DFT results

orthorhombic As2In2ScTa in F222, no. 22 / PET-OMAD-S (machine-learned potential) / arithmetic mean of the Voigt and Reuss shear moduli 55.23 GPa / Young's modulus (Voigt–Reuss–Hill average) 141.5 GPa / Voigt-Reuss-Hill Poisson ratio ν_VRH 0.281 / longitudinal wave velocity of the polycrystalline aggregate 4.516 km s⁻¹ / transverse wave speed c_T in a polycrystalline solid 2.493 km s⁻¹ / Debye temperature derived from elastic moduli 310.8 K
orthorhombic Ag5Cl2PS4 in Amm2, no. 38, biaxially strained by -1.6% in the (010) plane / DFT-PBE / cell volume per atom 21.8 Å³ per atom [experimental value: unstrained Ag5Cl2PS4 (Amm2): volume 21.53 Å³/atom (diffraction)]
PbSi4C4Sn in P3m1 / DFT (r2SCAN) / electronic density of states near the Fermi level (within about 0.2 eV) 0.164 states/eV per atom
monoclinic As3W2 in C2/m, no. 12, [100] axis strained uniaxially by -0.8% / PET-OMat-S (machine-learned potential) / strain energy per atom 0.497 meV/atom / stress along the uniaxial loading direction (positive for tension) -1.134 GPa
monoclinic Mo2Te8TiW in Cm, no. 8, biaxially strained by +0.5% in the (100) plane / DFT (LDA) / theoretical energy gap 0.00 eV
monoclinic CrHfO6Sr2 in C2/m, no. 12 / PBE+U / net spin moment 0.20 μB/atom
rhombohedral Ga4InP2Sb3 in R3m, no. 160, biaxially strained by -0.75% in the (0001) plane / PET-OMat-S (machine-learned potential) / cell volume per atom 27.1 Å³ per atom
orthorhombic Mg2O3Zn in Immm, no. 71, biaxially strained by +3% in the (001) plane / DFT-PBEsol (remark: without LO-TO splitting) / top zone-centre optical mode 472 cm^-1